First-principles data

1. Al3NPAs (11-20) surface in P3m1, #156, thickness t = 7.3 Å: PBE+D2 calculated band gap 1.3 eV
2. Pd2Au3, film, in (100) orientation,, approximately 8 Å thick, {211} in cubic notation, with silver replacing the outermost palladium: PBEsol calculated band gap 0.0 eV
3. alpha-PbO2-type germanium(IV) oxide (010) surface in Pbcn, #60, thickness t = 10.8 Å: PBE0@PBE calculated band gap 3.6 eV; vs measured: bulk GeO2 (amorphous): optical gap = 5.63 eV
4. Li4CdP2 in R-3m, (11-20) surface, 10.9 Å film: HSE06@PBE calculated band gap 1.5 eV
5. ordered MoS1.5Se0.5 in Pmn21, #31: HSE06@PBE calculated band gap 1.2 eV; vs measured: MoS1.5Se0.5 (alloy, P63/mmc): optical gap = 1.79 eV (1 layer, photoluminescence)
6. Ti3VO8 in C222: PBEsol calculated band gap 0.0 eV
7. Al6As3SbP2 in Cm, #8: PBEsol calculated band gap 1.1 eV
8. Ge2PBr in Pmn21, #31, nanosheet, 2 ML: r2SCAN calculated band gap 1.4 eV
9. LiNbO3-type lithium metatantalate: PBE calculated band gap 3.8 eV; vs measured: band gap = 4.7 eV
10. B1 barium monoselenide (001) surface, thickness t = 9.8 Å: PBEsol calculated band gap 1.8 eV; vs measured: bulk BaSe (Fm-3m): band gap = 3.7 eV
11. Pt6TaGeSi in P-6: PBEsol calculated band gap 0.0 eV
12. CdHgS2 in R3m, (11-20) surface, 6.2 Å film: PBE calculated band gap 1.4 eV
13. ordered CdS0.8Se0.2 (100) surface in Imm2, #44, thickness t = 4.2 Å: HSE06@PBE calculated band gap 2.9 eV
14. BaAgAs in P63/mmc: HSE06+D3(BJ) calculated band gap 0.6 eV
15. AlInN2 in P4/mmm, (110) surface, 4.4 Å film: HSE06@PBE calculated band gap 1.1 eV; vs measured: Al0.5In0.5N (alloy, wurtzite, P63mc): optical gap = 2.56 eV (film, sputtered on sapphire, degenerate n-type 10^20-10^21 cm-3, Burstein-Moss shifted)
16. Sb2Se2Te in R3m, #160, nanosheet, 2 ML: HSE06@PBE calculated band gap 0.6 eV
17. CdZn3Se4 in P-43m: HSE06 calculated band gap 2.0 eV; vs measured: CdZn3Se4 (alloy, F-43m): band gap = 2.46 eV (film, 15 K, photoluminescence)
18. Rb2Au2ICl5 in P1, #1: HSE06@PBE calculated band gap 1.0 eV
19. Ge10SiCP12, nanosheet: PBE calculated band gap 1.3 eV
20. ZnSnAsP (010) surface in Cc, #9, thickness t = 8.1 Å: r2SCAN+rVV10 calculated band gap 0.8 eV
21. HfRu in R-3m: PBEsol calculated band gap 0.0 eV
22. PdNb2S3Se3 in Cm, #8: rev-vdW-DF2 calculated band gap 0.0 eV
23. rhombohedral Bi2Se3 in R-3m, sheet, 1 layer: PBEsol+D3(BJ) calculated band gap 0.9 eV; vs measured: Bi2Se3 (tetradymite-type, 6 quintuple layers, R-3m): optical gap = 0.5 eV (few layers, film, 6 layers, optical absorption)
24. lanthanum aluminium oxide in I4/mcm, #140: PBEsol calculated band gap 3.5 eV; vs measured: LaAlO3 (perovskite, R-3c): band gap = 5.6 eV
25. Ru in Fm-3m, (111) surface, 19.8 Å film: revPBE calculated band gap 0.0 eV; vs measured: bulk Ru (hexagonal, P63/mmc): band gap = 0 eV (a metal, no gap)
26. CdZnSe2 in R3m: HSE06@PBE calculated band gap 1.6 eV; vs measured: CdZnSe2 (alloy, F-43m): band gap = 2.1 eV (experimental value quoted from Adachi's 2009 compilation)
27. WSeTe in P63mc, sheet, 2 layers: HSE06 calculated band gap 1.2 eV
28. rock-salt strontium monotelluride in Fm-3m, #225: r2SCAN0 calculated band gap 3.3 eV; vs measured: smallest direct gap = 3.6 eV (optical spectroscopy)
29. monoclinic InGaO3 in C2/m: HSE06@PBE calculated band gap 3.4 eV; vs measured: band gap = 3.3 eV (β-Ga2O3 type, approximate)
30. GeSi2O6 in C2, #5: PBE0@PBE calculated band gap 7.6 eV
31. AlB2P2As in P3m1, #156: r2SCAN calculated band gap 0.0 eV
32. Ba3Cd2As4 (010) surface in C2/m, #12, thickness t = 4.7 Å: PBE calculated band gap 0.4 eV